Ga2Al3 (R-3m), neutral Al interstitial, 65-atom cell, Al-rich by PET-OMat-S (machine-learned potential) (remark: doubtful: a label or description may not fit the structure that was computed) => defect formation energy 1.24 eV
SnCdSe2 (P4/mmm), (110) surface, 11.6 Å film by GGA-PBEsol => surface formation energy 0.28 J m-2
trigonal MgCdSSe (11-20) surface (P3m1, No. 156), 10.4 Å thick by r²SCAN => electron affinity (EA) 3.74 eV
CdSiN2 (Pna21), (010) surface, 13.3 Å film by HSE06 => average nearest-neighbor distance 1.841 Å, vertical distance between the film's topmost and bottommost nuclei 12.35 Å, closest atom–atom distance 1.648 Å
Au8Cu (I4/mmm), (001) surface, 3.9 Å film by HSE06 (remark: doubtful) => density of states N(E) averaged over approximately EF ± 0.2 eV 0.298 states/eV per atom
Ta3VCr7Al (P3m1) by LDA => density of states N(E) averaged over approximately EF ± 0.4 eV 0.882 states/eV per atom
monoclinic Sr4Li4Cu3AgO8 (Pm, No. 6) by SevenNet-0 (machine-learned potential) => enthalpy of formation -1.68 eV/atom
trigonal In3Ga5Se6S2 (P3m1, No. 156), neutral Ga_In (site 3 of 3), 48 atoms/cell by r2SCAN+D3(BJ) => average outward displacement of the defect's nearest neighbors -0.147 Å, displacement d_max of the most displaced host atom 0.188 Å
orthorhombic CdZnO2 (100) surface (Pna2_1, No. 33), 8.8 Å thick by GGA-PBEsol => surface formation energy 0.85 J m-2
monoclinic Mg2CdSe3 (C2/m, No. 12) by HSE06 => enthalpy of formation -1.12 eV/atom
tetragonal TiTa2Nb5 (I4/mmm, No. 139) by OFR2 => density of states N(E) averaged over approximately EF ± 0.4 eV 1.531 states/eV per atom
rhombohedral Cs2Cu3HfF12 (R-3m, No. 166), neutral Cs_i, 36-atom host supercell, chemical potentials taken from the elemental phases by GGA-PBEsol (remark: not the ground state) => defect formation energy -2.68 eV
rhombohedral CrIr2Pd (11-20) surface (R-3m, No. 166), 13.4 Å thick by GGA-PBEsol => density of states N(E) averaged over approximately EF ± 0.2 eV 1.033 states/eV per atom
tetragonal Cs3RbS2 (P-4m2, No. 115), Se_S, sublattice concentration 1/16 by vdW-DF (remark: doubtful: it includes the strain energy of another functional's geometry) => substitution energy 0.02 eV
CuAu-type NiPt by rev-vdW-DF2 => density of states N(E) averaged over approximately EF ± 0.4 eV 1.561 states/eV per atom, degree of spin polarisation around EF -32.49 %, largest local spin magnetic moment μ_spin 0.678 μ_B [experiment: Ni0.5Pt0.5 (alloy, Fm-3m): ordered moment = 0.28 μB (for Ni, magnetic diffuse neutron scattering)]
ecandrewsite (zinc metatitanate), Ir_Ti, sublattice concentration 1/8 by r²SCAN => net μ_spin per cell 1 μ_B, largest local spin magnetic moment μ_spin 0.540 μ_B
hexagonal ErH3O3 (0001) surface (P6_3/m, No. 176), 3.5 Å thick by GGA-PBEsol (remark: not the ground state; doubtful: the run may have ended in a false, metastable or unconverged electronic or spin state) => work function φ 3.67 eV
tetragonal HfRuGa5 (P4/mmm, No. 123), neutral C_i, 28 atoms/cell by HSE06 => density of states N(E) averaged over approximately EF ± 0.4 eV 0.287 states/eV per atom
cubic Rh2CoAl (110) surface (Fm-3m, No. 225), 6.3 Å thick by GGA-PBEsol => density of states N(E) averaged over approximately EF ± 0.2 eV 1.289 states/eV per atom, degree of spin polarisation around EF -54.97 %, largest local spin magnetic moment μ_spin 2.086 μ_B
trigonal Hf5Se7Te3 (P3m1, No. 156), Nb_Hf (site 5 of 5), sublattice concentration 1/15 by r2SCAN+D3(BJ) => density of states N(E) averaged over approximately EF ± 0.4 eV 0.268 states/eV per atom
tetragonal Nb3Si2 (P4/mbm, No. 127), Re_Si, sublattice concentration 1/12 by r²SCAN => density of states N(E) averaged over approximately EF ± 0.4 eV 0.501 states/eV per atom
cubic WMo3 (Pm-3n, No. 223), neutral Mo_W, 32 atoms/cell by GGA-PBEsol => density of states N(E) averaged over approximately EF ± 0.4 eV 0.620 states/eV per atom
LaScPd2Ga2, (10-10) slab, ~12 Å thick by HSE06 => density of states N(E) averaged over approximately EF ± 0.2 eV 0.537 states/eV per atom
hexagonal LaPdP (P6_3/mmc, No. 194) by rev-vdW-DF2 (remark: doubtful) => density of states N(E) averaged over approximately EF ± 0.4 eV 0.384 states/eV per atom